| compound | space group | system | expt. | theory | remark | result |
|---|---|---|---|---|---|---|
| SrHfO3 | Pnma | (100) surface, 5.8 Å film | - | vdW-DF-C09 | doubtful: it includes the strain energy of another functional's geometry | E_surf 1.56 J/m² |
| Cd4S3Se | Cm | (010) face, 10.6 Å film | - | PBE | - | EA 4.36 eV |
| 3R-MoS2 | R3m | sheet, 1 layer | - | LDA | - | calculated lowest direct band-gap energy E_dir 1.767 eV |
| RhNiAl2 | P4/mmm | - | - | r²SCAN | - | N(E) within ~0.2 eV of EF 0.404 states/eV per atom; Fermi-surface average of vF 4.734 10⁵ m/s |
| MoSSe | Cm | free-standing 2D crystal, 1 layer | MoSSe (P3m1): optical gap 1.78 eV (film, 1 layer, 0 K, photoluminescence of the neutral exciton) | HSE06@PBE | - | calculated band gap 2.16 eV |
| PtNi3 | C2/m | - | - | PBE | - | N(E) within ~0.2 eV of EF 1.571 states/eV per atom; spin polarisation of the electronic states near the Fermi level -72.76 %; largest local spin magnetic moment μ_spin 0.741 Bohr magnetons |
| SnSi2 | I4/mmm | (100) face, 6.7 Å film | - | PBEsol | - | E_surf 0.46 J/m² |
| Tl2As2SnS6 | P-3 | neutral S vacancy, 33-atom cell, from the pure elements | - | MACE-MPA-0 (machine-learned potential) | - | E_f 1.02 eV |
| MoSi3C4 | Cm | neutral silicon on the carbon site (Si_C) (site 8 of 8), 32-atom cell, from the pure elements | - | MACE-MPA-0 (machine-learned potential) | - | E_f 3.39 eV |
| Na2Re2AsP | P4mm | under +3% of biaxial strain in the (001) plane | - | r²SCAN | - | N(E) within ~0.4 eV of EF 0.524 states/eV per atom |
| Ca2Be4As3P | P1 | substitutional silicon impurity at the arsenic site (Si_As) (site 2 of 3), 1 in 15 | - | MACE-MPA-0 (machine-learned potential) | - | energy of substitution 1.62 eV |
| CuSn4 | Ccce | - | - | r²SCAN | - | cell volume per atom 24.0 Å³/atom |